Computed values

MnP-type PdSn ([010] axis strained uniaxially by +0.8%) was studied in r2SCAN, where its volume per atom equals 20 A^3/atom. Experiment gives unstrained PdSn (Pnma) a volume of 18.74 Å³/atom (diffraction).